Compound; Space group; Theory; Remark; Formation energy from the elements [eV per atom]; observed
Sr6In2O; Fm-3m; vdW-DF; -; -0.96; -
W3TaS6Te2; Imm2; r2SCAN+D3(BJ); -; -0.83; -
C4H7N3Te2; P21/c; r2SCAN+rVV10; -; 0.06; -
MoTe2; P-6m2; optB88-vdW; doubtful: it includes the strain energy of another functional's geometry; -0.20; MoTe2 (P21/m): formation enthalpy -84 kJ/mol (powder, 298.15 K, quoted from O'Hare and Hope)
BaNbP2; R-3m; SCAN+rVV10; -; -0.91; -
SrAg2GeSi; I4mm; DFT-PBEsol; -; -0.37; -
ordered TlGaSe1.75Te0.25; P3m1; r2SCAN+D3(BJ); -; -0.39; -
Ag2InH5; Cmcm; SOGGA; doubtful: it includes the strain energy of another functional's geometry; 0.35; -
VHf3S4Te4; P3m1; PET-OMat-S (machine-learned potential); doubtful: it includes the strain energy of another functional's geometry; -1.06; -
Zr5Ni2Pd; P-4m2; SevenNet-0 (machine-learned potential); -; -0.20; -
HfGaS2; R-3m; MS1; -; -1.02; -
Au5Al3; Cmmm; DFT-r2SCAN; -; -0.25; -
Mg3LaSc2; P4/mmm; DFT-r2SCAN; -; -0.06; -
PbZn3S2Se2; Pmm2; PET-MAD-S 1.6 (machine-learned potential); -; -0.76; -
HgAsP; C2; RPA@r2SCAN; doubtful: it includes the strain energy of another functional's geometry; 0.14; -
LaInS3; Cmc21; DFT-r2SCAN; doubtful: it includes the strain energy of another functional's geometry; -1.56; -
PtCoCu2Al6; P3m1; WC; doubtful: it includes the strain energy of another functional's geometry; -0.51; -
MgTaRh2; Fm-3m; MACE-MPA-0 (machine-learned potential); -; -0.58; -
Mn2IrN; P-6m2; DFT-PBEsol; -; -0.41; -
PuGe3; Pm-3m; OFR2; not the ground state; -0.43; -
SrLa2Ag3Au3; P-62m; DFT-r2SCAN; -; -0.60; -
SrWNiAs2; I-4m2; DFT-PBEsol; -; -0.43; -
K2H4CoS2O10; P-1; N12; -; -1.43; -
SrMg2Pt; Cmcm; DFT-r2SCAN; -; -0.65; -